Calculated properties

* aluminum tantalate (AlTaO4) (C2/m): PBE lattice constant a 12.24 angstrom, lattice parameter b 3.803 angstrom, unit-cell parameter c 6.505 angstrom, mass density 6.261 g/cm^3, mean NN distance 1.876 angstrom, β (conventional cell) 107.7 degrees; vs experimental value: a = 12.135, b = 3.776, c = 6.449 Å (database entry for the structure in Z. Anorg. Allg. Chem. 596, on the paper's own axes); AlTaO4 (alumotantite, Pbcn): density = 7.47 g/cm³